Calculated properties

KVS2O8 in C2/m by HSE06 -> largest local spin magnetic moment μ_spin 1.866 μ_B
RbCaVI2Cl4 in C2, spins alternating (001) planes by PBEsol -> largest local spin magnetic moment μ_spin 1.853 μ_B, energy relative to the ferromagnetically initialized configuration 0.07 meV per V atom
CrO in P42/mmc, -0.8% biaxial strain in the (001) plane by r2SCAN -> largest local spin magnetic moment μ_spin 3.385 μ_B, elastic strain energy 1.020 meV/atom, direction-averaged in-plane stress σ_ip (positive for tension) -1.442 GPa
MnZnS₂ in P3m1, trigonal, FM ordering by r2SCAN -> largest local spin magnetic moment μ_spin 4.413 μ_B
SnMnCrO₆ in P312, trigonal by HSE06 -> largest local spin magnetic moment μ_spin 2.920 μ_B
Li2MnSnSe4 in I-4, -1.5% biaxial strain in the (110) plane by PBEsol -> largest local spin magnetic moment μ_spin 4.112 μ_B, elastic strain energy 1.844 meV/atom, direction-averaged in-plane stress σ_ip (positive for tension) -0.748 GPa
O in R-3m, at 1.5 GPa by revTPSS -> largest local spin magnetic moment μ_spin 0.803 μ_B, median photon energy of the optical transitions 14.74 eV
CmS₂ in P2₁/m, monoclinic, +1.6% uniaxial strain parallel to [001] by PBEsol+D4 -> largest local spin magnetic moment μ_spin 6.507 μ_B, elastic strain energy 2.107 meV/atom, applied uniaxial stress (σ > 0 for tension) 2.285 GPa
Rb₃ErV₂O₈ in P3̄m1, trigonal, +2.4% equibiaxial strain in (112̄0), other strain components zero by TM (remark: not the ground state) -> largest local spin magnetic moment μ_spin 2.933 μ_B
LiLa2FeO6 in R-3, -1.5% uniaxial strain along [0001] by mBJ (remark: not the ground state) -> largest local spin magnetic moment μ_spin 2.399 μ_B
Cr₂FeGaN in P4/mmm, tetragonal by HSE06 -> largest local spin magnetic moment μ_spin 2.586 μ_B
Cr₃GaHfSe₈ in R3m, rhombohedral, ↑↑ spin arrangement by MGGAC -> largest local spin magnetic moment μ_spin 3.057 μ_B
LuVBiO in Pmma, orthorhombic by SCAN+rVV10 -> largest local spin magnetic moment μ_spin 2.436 μ_B
Sr₂ZrIrO₆ in C2/m, monoclinic, at p = 2 GPa by HSE06 -> largest local spin magnetic moment μ_spin 0.579 μ_B
LuVNO in P4/mmm, tetragonal, +4.5% equibiaxial strain in (001), other strain components zero by PBEsol -> largest local spin magnetic moment μ_spin 2.082 μ_B, elastic strain energy 59.55 meV/atom, direction-averaged in-plane stress σ_ip (positive for tension) 16.83 GPa
Rb₂NaFeBr₆ in Immm, orthorhombic, 120° spiral magnetic order by LDA+U -> largest local spin magnetic moment μ_spin 3.978 μ_B, total energy with respect to the ferromagnetically initialised state -20.84 meV per Fe atom
Mn₄SnSe₈ in R3̄m, rhombohedral, FM ordering by HSE06 -> largest local spin magnetic moment μ_spin 4.228 μ_B
W₂VS₄Se₂ in P3m1, trigonal, FM ordering by r2SCAN+D3(BJ) -> largest local spin magnetic moment μ_spin 1.024 μ_B
FeF3 in Pm-3m, spins up-up-down-down by PBEsol -> largest local spin magnetic moment μ_spin 3.830 μ_B, total energy with respect to the ferromagnetically initialised state -57.50 meV per Fe atom [experiment: FeF3 (pyrochlore, Fd-3m): ordered moment = 3.32 μB (for Fe, neutron diffraction)]
C₁₀H₆Cl₂CuI₄N₂ in P1̄, triclinic by vdW-DF2 -> largest local spin magnetic moment μ_spin 0.489 μ_B
USbTe in I4/mmm, tetragonal by HSE03 -> largest local spin magnetic moment μ_spin 2.643 μ_B [experiment: USbTe (tetragonal P4/nmm): ordered moment = 1.93 μB (single crystal, for U, magnetization)]
ScMnAsO in P4/nmm, spins up-up-down-down by SCAN+rVV10 -> largest local spin magnetic moment μ_spin 2.937 μ_B
DyCuOSe in P4/nmm, tetragonal, -2.25% biaxial strain parallel to (100) by HSE06 -> largest local spin magnetic moment μ_spin 4.914 μ_B
FeCSi in C2/m, monoclinic, FM ordering by HSE06 -> largest local spin magnetic moment μ_spin 1.110 μ_B
Sr₂CrTaO₆ in P4/mbm, tetragonal, FM ordering by r2SCAN -> largest local spin magnetic moment μ_spin 2.750 μ_B
plutonium(III) oxysulfide in P3̄m1, trigonal, +1.6% uniaxial strain parallel to [0001] by HSE12s -> largest local spin magnetic moment μ_spin 4.449 μ_B, elastic strain energy 2.067 meV/atom, applied uniaxial stress (σ > 0 for tension) 2.224 GPa
Na₂ScCrO₄ in P2/m, monoclinic by HSE06 -> largest local spin magnetic moment μ_spin 2.881 μ_B
MgV₂P₂O₁₀ in C2/m, monoclinic by HSE12s -> largest local spin magnetic moment μ_spin 1.070 μ_B
RbGdTe2 in R-3m, on the lattice of RbCeTe2 by HSE06 -> largest local spin magnetic moment μ_spin 6.885 μ_B
KFeO6I in P312, at 5 GPa by PBEsol+U -> largest local spin magnetic moment μ_spin 3.502 μ_B
H₂Mn₂O₃ in P3̄m1, trigonal, lattice parameters set to H₂Zn₂O₃ values by MS-B86bl -> largest local spin magnetic moment μ_spin 4.538 μ_B
vanadium monotelluride in Cmcm, orthorhombic, uniaxially strained by +2.4% along [100], zero transverse strain by LDA -> largest local spin magnetic moment μ_spin 2.396 μ_B